Calculated properties

(11-20)-oriented AgCuAl3 surface (space group P3m1), film thickness 6.3 Å | PBEsol | work function φ 4.5 eV
erlichmanite (osmium disulfide), (001) face, film thickness 11.3 Å | PW91 | ionization energy 5.0 eV
Zn3SSe2 (space group P63mc), neutral S on the Se site (S_Se) (site 1 of 2), 36 atoms per supercell, pure elements as reference | PBE | E_form -0.2 eV
SiGe (space group Pmna) | HSE06@PBE | calculated E_g 1.0 eV [measured: Si0.5Ge0.5 (alloy, amorphous): optical gap = 1.43 eV (film, hydrogenated a-Si,Ge:H, about 50 at.% Ge, magnetron sputtered, Tauc plot)]
(11-20)-oriented ZrTiNbN3 surface (space group P3m1), film thickness 9.3 Å | r2SCAN (remark: doubtful: it includes the strain energy of another functional's geometry) | surface energy per unit area 2.5 J/m²
TaWTiN3 (space group P3), neutral Ti on the Ta site (Ti_Ta), 36-atom simulation cell | PBEsol | average outward movement of the atoms coordinating the defect site -0.034 Å | maximum host-atom displacement 0.035 Å
(110)-oriented B2 YCu surface, film thickness 9.7 Å | r2SCAN | mean density of states in a window of roughly ±0.2 eV centred on E_F 0.829 states/eV per atom
Ti4N4SO (space group Cm) | MACE-MPA-0+D3(BJ) (machine-learned potential) | Hill-averaged shear modulus G_H 16.94 GPa | isotropic Young's modulus in the Voigt–Reuss–Hill (VRH) scheme 41.89 GPa | maximum phonon frequency at Γ (simulation cell) 751.2 cm⁻¹
(001)-oriented FeB-type manganese monoboride surface (space group Pnma), film thickness 4.1 Å | r2SCAN (remark: doubtful: it includes the strain energy of another functional's geometry) | surface energy per unit area 3.4 J/m²
chalcopyrite AGS (space group I-42d) | SevenNet-l3i5+D3(BJ) (machine-learned potential) | mean atomic volume 21 A^3/atom [measured: volume = 21.15 Å³/atom (diffraction)]
B2CTe (space group P3m1), sheet, 2 layers | vdW-DF2 (remark: doubtful) | work function φ 2.7 eV
CuPt-ordered In2PAs (space group R3m) | PBE0@PBE | calculated minimum direct band gap 1.343 eV
LaYAl2O6 (space group R32) | MACE-MPA-0 (machine-learned potential) | formation enthalpy -3.4 eV atom⁻¹
(100)-oriented TaWSi4 surface (space group C2/m), film thickness 8.0 Å | PBE | work function φ 4.4 eV
InAl2Sb2As (space group P3m1), neutral Sb vacancy (next to 4 Al), 24-atom cell | PBEsol | average outward movement of the atoms coordinating the defect site -0.278 Å | maximum host-atom displacement 0.891 Å
In5GaN6 (space group P31m), Sn replacing In (Sn_In) (site 2 of 2), 1/15 substitution | r2SCAN | lattice parameter a 6.048 Å | cell parameter along the c axis 5.652 Å | average nearest-neighbor distance at the 4-coordinate dopant site 2.114 Å | relative change in volume per atom 0.451 %